Calculated properties

DFT (r2SCAN) run on tetragonal MnFe₂Cd [P4/mmm] finished: unit cell dimension a = 3.825 Å, cell length c = 4.016 Å
DFT (r2SCAN) run on hexagonal Mg₃PtGa₃Ge₂ [P6̄2m], As_{Ge} defect, dopant: As, 25% finished: unit cell dimension a = 6.762 Å, cell length c = 4.005 Å, mean distance between the dopant and its 9 nearest neighbours = 2.820 Å, relative change in volume per atom = 0.114 %
hybrid DFT (HSE06) run on Zn2Mo3O8 [P63mc] (remark: doubtful: this method may have relaxed the cell to another structure than the given one) finished: unit cell dimension a = 5.720 Å, cell length c = 10.48 Å; vs measured: a = 5.784, c = 9.9 Å (293 K, diffraction)
DFT (PBEsol) run on trigonal MnPt₂Ni₉ [P3̄m1] finished: unit cell dimension a = 5.055 Å, cell length c = 6.196 Å, density = 11.79 g cm⁻³, ⟨dNN⟩ = 2.507 Å, smallest interatomic separation = 2.506 Å